C11H9N3O (P-1): calculated and measured properties

Volume. Calculations give 9.1 Å³/atom with r2SCAN+rVV10. In the lab it is 9.57 Å³/atom (120 K, diffraction) and 9.69 Å³/atom (173 K, diffraction).